Computed values

Compound & Symmetry & Case & Functional & Remark & Result & experiment \\
\hline
KAsO2 (potassium arsenite) & Pbcm & -2% (100) biaxial strain & PW91 & - & volume 19 Å³/atom & unstrained KAsO2 (Pbcm): volume 18.03 Å³/atom (diffraction) \\
Ge2SSe & - & nanosheet, in-plane uniaxial ε = +0.5%, ⊥ shortest lattice translation & HSE06@PBE & - & ionization energy 4.5 eV & - \\
LiTa2O5 & Pnma & - & GGA-PBEsol & doubtful: a missing or small moment may come from starting with too little spin, or none & density of states within about 0.4 eV of the Fermi level 0.302 states/eV per atom & - \\
TiS2 & P-3m1 & +2.4% biaxial strain in the (0001) plane & PBE+D3(BJ) & - & volume 19 Å³/atom & unstrained TiS2 (P-3m1): volume 18.96 Å³/atom (diffraction) \\
TaTe2 (tantalum ditelluride) & P63mc & - & PBE+D3(BJ) & - & density of states within about 0.4 eV of the Fermi level 0.688 states/eV per atom & - \\
Mn2PCl & P3m1 & magnetic ordering: ferromagnetic & PW91 & - & net moment 1.6 μB/atom & - \\
Hf2TiN3 & P-3m1 & +4.5% (0001) biaxial strain & PET-OMAD-S (machine-learned potential) & - & energy relative to the unstrained cell 49.44 meV/atom; mean in-plane stress, positive in tension 16.59 GPa & - \\
GaB2N2P & P3m1 & at 16 GPa & MACE-MPA-0 (machine-learned potential) & - & volume 9 Å³/atom & - \\
V2CN & P4/mmm & -2.4% (110) biaxial strain & DFT-LDA & - & volume 8 Å³/atom & - \\
Ga6P2AsSb3 & Pmm2 & - & PET-OMAD-S (machine-learned potential) & - & shear modulus (Hill average) 32.38 GPa; Young's modulus (Hill average) 82.06 GPa; Poisson's ratio (Hill average) 0.267; Vickers hardness (empirical estimate) 4.889 GPa; longitudinal speed of sound in a polycrystal 4.427 km/s; transverse speed of sound in a polycrystal 2.495 km/s & - \\
Na4FeO3 & Cc & -1% uniaxial strain along [001] & r²SCAN & - & mean electron mass 0.48 m_e & - \\
Hf2ZrTiS8 & - & nanosheet & GGA-PBE & - & electron affinity 5.6 eV & - \\
YScAlN3 & Imm2 & at a pressure of 4 GPa & GGA-PBEsol & - & lattice constant a 3.123 Å; lattice constant b 4.594 Å; lattice constant c 9.386 Å; density 5.002 g/cm³; mean distance to the nearest neighbour 2.141 Å & - \\
Ba2PdHgO4 & P4/mmm & - & r²SCAN & doubtful & density of states within about 0.2 eV of the Fermi level 0.190 states/eV per atom & - \\
AgO (silver(II) oxide) & P42/mmc & +1.6% (001) biaxial strain & DFT-LDA & - & density of states within about 0.2 eV of the Fermi level 0.425 states/eV per atom; mean Fermi velocity 3.709 10⁵ m/s & - \\
CaHfO2S & P4/mmm & - & r²SCAN & - & mean electron mass 0.43 m_e & - \\
Ga2AlBN4 & P3m1 & at a pressure of 8 GPa & GW (G₀W₀@PBEsol) & - & theoretical smallest direct gap 4.703 eV & - \\
2H-aluminum nitride & - & - & r²SCAN+D3(BJ)-ATM & - & theoretical smallest direct gap 4.940 eV & band gap 6.0 eV (hexagonal) \\
Ti4CrN5 & Immm & - & GGA-PBEsol & - & density 5.703 g/cm³; mean distance to the nearest neighbour 2.075 Å; lattice constant a 2.967 Å; lattice constant b 4.185 Å; lattice constant c 14.70 Å; mean distance from the Cr site to its 6 nearest neighbours 2.070 Å & - \\
YAlGaN3 & P3m1 & - & GGA-PBEsol & - & theoretical smallest direct gap 1.384 eV & - \\
Cd5SeTe4 & Imm2 & - & PET-OMat-S (machine-learned potential) & - & lowest optical phonon at the zone centre (negative if imaginary) 29.51 cm⁻¹ & - \\
rhombohedral bismuth selenide & - & - & PBE+D3(BJ) & without LO-TO splitting & top optical phonon 178 cm-1 & highest zone-centre phonon 172 cm⁻¹ (rhombohedral alpha, single crystal, Raman spectroscopy) \\
WMoSe4 & - & nanosheet, +1% equibiaxial in-plane strain & r²SCAN & - & lowest optical phonon at the zone centre (negative if imaginary) 101.5 cm⁻¹ & - \\
MgS2 & P63/mmc & - & revPBE+D4 & - & volume 20 Å³/atom & - \\
Ca2TaSnO6 & P4/mmm & at a pressure of 5 GPa & DFT-LDA & - & lattice constant a 5.588 Å; lattice constant c 3.941 Å; density 6.420 g/cm³; mean distance to the nearest neighbour 2.134 Å; shortest distance from Ta to its first shell of neighbours 1.970 Å; longest distance from Ta to its first shell of neighbours 1.970 Å & - \\
Cs2Nb2I3Br3 & Amm2 & +0.5% (001) biaxial strain & SevenNet-l3i5 (machine-learned potential) & without LO-TO splitting & top optical phonon 274 cm-1 & - \\
WC-type niobium nitride & P-6m2 & - & DFT-LDA & without LO-TO splitting & top optical phonon 563 cm-1 & - \\
PbGeSe3 & P3m1 & -3% (0001) biaxial strain & rVV10 & - & density of states within about 0.2 eV of the Fermi level 0.373 states/eV per atom; energy relative to the unstrained cell 8.583 meV/atom; mean in-plane stress, positive in tension -1.735 GPa & - \\
Te (tellurium) & Pm-3m & +1.5% [110]/[001] shear strain & GGA-PBE & doubtful: the differences between the cells may be largely numerical noise or rounding & density of states within about 0.2 eV of the Fermi level 0.594 states/eV per atom & - \\
TaN & P-62m & - & revPBE & - & density of states within about 0.2 eV of the Fermi level 0.093 states/eV per atom & - \\
WTiO4 & Cmmm & - & revPBE & - & volume 11 Å³/atom & - \\
W2O3S3 & Cmm2 & at 4 GPa & GGA-PBE & - & theoretical band gap 0.0 eV & - \\